First-principles data

PET-OMat-S (machine-learned potential) gives Bi2NiTi6 (space group P-62m, #189) (remark: without LO-TO splitting) a top optical phonon of 278 cm-1.
r²SCAN gives Al3Ni2Ru4Ti2Si (space group I4mm, #107) (-3% biaxial strain in the (001) plane) a density of states within about 0.4 eV of the Fermi level of 0.408 states/eV per atom, an energy relative to the unstrained cell of 34.75 meV/atom and a mean in-plane stress, positive in tension of -14.36 GPa.
PBEsol gives Fe2Co3Ge (space group P-3m1) an energy of formation of -0.14 eV/atom.
r²SCAN gives InAg6Ni3Sb (space group Cm, #8) (-1% uniaxial strain along [010]) a lattice constant a of 8.710 Å, a lattice constant b of 4.021 Å, a lattice constant c of 10.66 Å, a density of 9.897 g/cm³, a mean distance to the nearest neighbour of 2.733 Å and a shortest distance from Ni to its first shell of neighbours of 2.688 Å.
PBEsol gives BeLi2SiTe4 (space group P1, #1) a lattice constant a of 7.246 Å, a lattice constant b of 7.328 Å, a lattice constant c of 8.875 Å, a density of 4.126 g/cm³, a mean distance to the nearest neighbour of 2.458 Å and a shortest distance from Be to its first shell of neighbours of 2.263 Å.
RPA@r2SCAN gives V2Au (space group I4/mmm) an energy of formation of -0.01 eV/atom.
GW (G0W0 from PBE) gives ordered Mg0.25Zn0.75O (space group Cm, #8) a calculated band gap of 2.72 eV. When Mg0.25Zn0.75O (alloy, wurtzite, P63mc) is measured, the band gap is 3.8 eV (film, 300 K, optical absorption).
r²SCAN predicts that V2SnBaO8 (space group P-3m1, #164) (on the lattice of BaTiV2O8) has a bulk modulus of 97 GPa.
HSE06 predicts that FeB-type titanium monoboride (-1.2% biaxial strain in the (010) plane) has a volume of 10.2 Å³/atom. Experimentally, unstrained TiB (Pnma) has a volume of 10.67 Å³/atom (diffraction).
r2SCAN+SOC gives ordered InP0.5Sb0.5 (space group P-4m2, #115) (at 3 GPa) a density of states within about 0.2 eV of the Fermi level of 0.357 states/eV per atom and a mean Fermi velocity of 10.44 10⁵ m/s.
r²SCAN predicts that Ga8LaSr (space group C2/m, #12) (remark: doubtful: it includes the strain energy of another functional's geometry) has an energy of formation of -0.52 eV/atom.
PBEsol predicts that rubidium hexafluoroplatinate(IV) (space group P-3m1, #164) has a static permittivity of 6.3.
mTASK predicts that zincblende gallium nitride has a mean electron mass of 0.17 m_e. When it is measured, the electron mass is 0.15 m_e (zincblende).
EAM (force field) predicts that CuCo (space group P3m1, #156) (at 2 GPa) has a volume of 11.4 Å³/atom.
r2SCAN-L predicts that VTi3C2P2 (space group P-3m1, #164) (+3.6% uniaxial strain along [0001]) has a density of states within about 0.4 eV of the Fermi level of 0.471 states/eV per atom.
PBEsol predicts that UIr2Ge2 (space group I4/mmm) (+3% biaxial strain in the (001) plane) (remark: not the ground state) has a calculated band gap of 0.00 eV.